Ca4ZnCu5Ga2 intermetallic (Amm2, no. 38) by r²SCAN → volume per atom 17.9 Å^3/atom
SiSeS (P-4m2) by HSE06+D3(BJ) → theoretical direct band gap 1.840 eV
cerium gold germanide CeAuGe (P63mc, no. 186), under biaxial strain of -2.4% in the (11-20) plane by PET-OMat-S (machine-learned potential) → volume per atom 22.3 Å^3/atom; vs experimental value: unstrained CeAuGe (P63mc): volume 22.79 Å³/atom (diffraction)
C12H12N2Te2 (P-1), at 6 GPa by rVV10 (remark: doubtful: the cell isn't fully relaxed) → hole conductivity effective mass (directional harmonic mean) 0.656 mₑ
calcium indium strontium chloride CaIn2SrCl6 (R3, no. 146) by HSE (remark: doubtful) → hole conductivity effective mass (directional harmonic mean) 5.206 mₑ
BaLuTe2Br (P4/mmm, no. 123) by GGA-PBEsol → hole conductivity effective mass (directional harmonic mean) 0.339 mₑ, Voigt–Reuss–Hill shear modulus 20.54 GPa, E_Hill 52.78 GPa, elastic stiffness constant C11 87.26 GPa, elastic stiffness constant C12 21.25 GPa
CrSeBr (C2/m), spins parallel by LDA+U → maximum atom-resolved spin moment 3.144 Bohr magnetons
LaMnGe (Pmmn), spins 90° spiral by HISS → magnetic moment per atom 0.00 μB per atom
Co2Pd3Pt3 intermetallic (Fmmm, no. 69) by GGA-PBEsol (remark: not the ground state) → magnetic moment per atom 0.00 μB per atom
CsLaS2 (R-3m), +1.6% biaxial strain in the (11-20) plane by LDA (remark: doubtful) → effective mass of electrons 0.58 mₑ
PtCoNi2Al4 intermetallic (Amm2, no. 38) by HSE → electronic density of states near the Fermi level (within about 0.2 eV) 0.230 states/eV per atom, electron spin polarization in an energy window around E_F 4.82 %, maximum atom-resolved spin moment 1.458 Bohr magnetons
AlB4NP4 (R3m, no. 160) by HSE → volume per atom 11.8 Å^3/atom
zirconium tin platinum selenide ZrSnPt2Se8 (P1, no. 1), under biaxial strain of -2% in the (001) plane by GW (G0W0@r2SCAN) → theoretical band gap 1.03 eV
WHf3S4Se4 (Cm), Cm order with 33% unlike pairs by GGA-PBEsol → enthalpy of formation -1.18 eV per atom
Ag5HCl4 (I4/mmm, no. 139), lattice parameters set to Na5HCl4 values by GW (G0W0@r2SCAN) → theoretical band gap 1.71 eV
silver tin indium telluride AgSn2InTe4 (Cmmm, no. 65) by PET-OMAD-S (machine-learned potential) → energy relative to the ordered P2/m structure 3.229 meV per atom